DFT-PBE run on Ge2Ta2O7 in Fd-3m, on the lattice of Sn2Ta2O7 finished: computed direct gap Eg,dir = 2.412 eV
HSE06@PBE run on Li₂CdSiO₄ in C222₁, +1.5% uniaxial strain along [001], other dimensions held finished: computed direct gap Eg,dir = 4.432 eV
DFT-PBE run on LiBiO₂ in P6₃/mmc finished: computed direct gap Eg,dir = 2.281 eV
PW91 run on CaAu2O4 in I41/a finished: computed direct gap Eg,dir = 1.472 eV
r2SCAN+D3(BJ) run on Mg2CaHgO4 in R3m, at 10 GPa finished: computed direct gap Eg,dir = 2.028 eV
DFT (r2SCAN) run on CdZn₂SeTe₂ in Cm, +2.4% biaxial strain in the (010) plane finished: computed direct gap Eg,dir = 0.932 eV
hybrid DFT (HSE06) run on TaVMoO₈ in Cm finished: computed direct gap Eg,dir = 2.792 eV
DFT-PBEsol run on Y₃Sc₄GaN₈ in Pmmm, +2% uniaxial strain along [100] (remark: doubtful: the gap is so narrow that the bands may be crossed or inverted) finished: computed direct gap Eg,dir = 0.060 eV
revPBE run on Ag4OS in P-43m finished: computed direct gap Eg,dir = 0.895 eV
HSEsol run on rutile HfO2 in P42/mnm, +1.2% uniaxial strain along [100] finished: computed direct gap Eg,dir = 5.498 eV [experimental value: unstrained HfO2 (monoclinic, P21/c): smallest direct gap = 5.61 eV (powder, 300 K, diffuse reflectance)]
HSEsol run on InTe in P6₃/mmc, on the lattice of InSe finished: computed direct gap Eg,dir = 1.746 eV [experimental value: unstrained InTe (tetragonal TlSe-type, I4/mcm): band gap = 0.4 eV (77 K, scanning tunnelling spectroscopy)]
HSE06@PBE run on WSeS in P-6m2, +1.2% biaxial strain in the (0001) plane finished: computed direct gap Eg,dir = 1.825 eV [experimental value: WSeS (alloy, P63/mmc): optical gap = 1.77 eV (1 layer, micro-photoluminescence peak)]
PBE+D3 run on Cu₂In₂SSe₃ in C2 (remark: doubtful: the gap is so narrow that the bands may be crossed or inverted) finished: computed direct gap Eg,dir = 0.036 eV [experimental value: CuInS0.5Se1.5 (alloy, I-42d): band gap = 1.0 eV (film, spray pyrolysis)]
DFT (r2SCAN) run on B4 ZnO, at 2 GPa finished: computed direct gap Eg,dir = 1.247 eV [experimental value: ZnO (P63mc) at ambient pressure: band gap = 3.35 eV (300 K)]
SCAN run on CuTaS₃ in Pnma, +1.5% biaxial strain in the (001) plane finished: computed direct gap Eg,dir = 0.712 eV [experimental value: CuTaS3 (Pnma): optical gap = 1.0 eV (roughly, at an unstated temperature, by diffuse reflectance, on a powder)]
DFT-PBEsol run on Sr4ZrTi3O12 in Pmmm, at 4 GPa finished: computed direct gap Eg,dir = 2.157 eV